Task: estimate the a hybrid's calculation of manganese's light (HSE06 ΔSCF on r2SCAN+U's structure, scaled to measurement) result for spinel MgGa₂O₄ [Fd3̄m].
Answer: photon energy of Mn(II) emission 2.41 eV

Task: estimate the a hybrid's calculation of manganese's light (HSE06 ΔSCF on r2SCAN+U's structure, scaled to measurement) result for CaMoO4 [I41/amd].
Answer: photon energy of Mn(II) emission 2.2 eV

Q: What does a hybrid's calculation of manganese's light (HSE06 ΔSCF on r2SCAN+U's structure, scaled to measurement) give for tetragonal Cs₂CaGeO₄ [I4̄]?
A: The photon energy of Mn(II) emission is 2.19 eV.

Task: estimate the a hybrid's calculation of manganese's light (HSE06 ΔSCF on r2SCAN+U's structure, scaled to measurement) result for Zn2SCl2 [I-4m2].
Answer: photon energy of Mn(II) emission 2.21 eV

Task: estimate the a hybrid's calculation of manganese's light (HSE06 ΔSCF on r2SCAN+U's structure, scaled to measurement) result for monoclinic YCuMg₃S₅ [C2/m].
Answer: photon energy of Mn(II) emission 1.84 eV

Q: What does a hybrid's calculation of manganese's light (HSE06 ΔSCF on r2SCAN+U's structure, scaled to measurement) give for MgBe2(PO4)2 [C2/c]?
A: The photon energy of Mn(II) emission is 2.34 eV.

Q: What does a hybrid's calculation of manganese's light (HSE06 ΔSCF on r2SCAN+U's structure, scaled to measurement) give for tetragonal Mg₂PtO₄ [P4₁22]?
A: The photon energy of Mn(II) emission is 2.19 eV.

Task: estimate the a hybrid's calculation of manganese's light (HSE06 ΔSCF on r2SCAN+U's structure, scaled to measurement) result for tetragonal NaMgSbO₄ [I4̄2d] (ion: Mn2+).
Answer: photon energy of Mn(II) emission 2.47 eV

Task: estimate the a hybrid's calculation of manganese's light (HSE06 ΔSCF on r2SCAN+U's structure, scaled to measurement) result for talc-1A (Mg₃Si₄O₁₀(OH)₂).
Answer: photon energy of Mn(II) emission 1.55 eV

Task: estimate the a hybrid's calculation of manganese's light (HSE06 ΔSCF on r2SCAN+U's structure, scaled to measurement) result for triclinic Ca₂Pb₂Mg₂WTeO₁₂ [P1].
Answer: photon energy of Mn(II) emission 1.99 eV

Task: estimate the a hybrid's calculation of manganese's light (HSE06 ΔSCF on r2SCAN+U's structure, scaled to measurement) result for triclinic Sr₂V₂O₇.
Answer: photon energy of Mn(II) emission 1.75 eV

Q: What does a hybrid's calculation of manganese's light (HSE06 ΔSCF on r2SCAN+U's structure, scaled to measurement) give for monoclinic MgAl₆O₁₀ [Cm]?
A: The photon energy of Mn(II) emission is 2.31 eV.